crystal & space group & method & volume per atom [Å³/atom] & expt. \\
\hline
Cs2W3O9(TeO3) & P63 & PBE0 & 16 & volume = 16.03 Å³/atom (296 K, diffraction) \\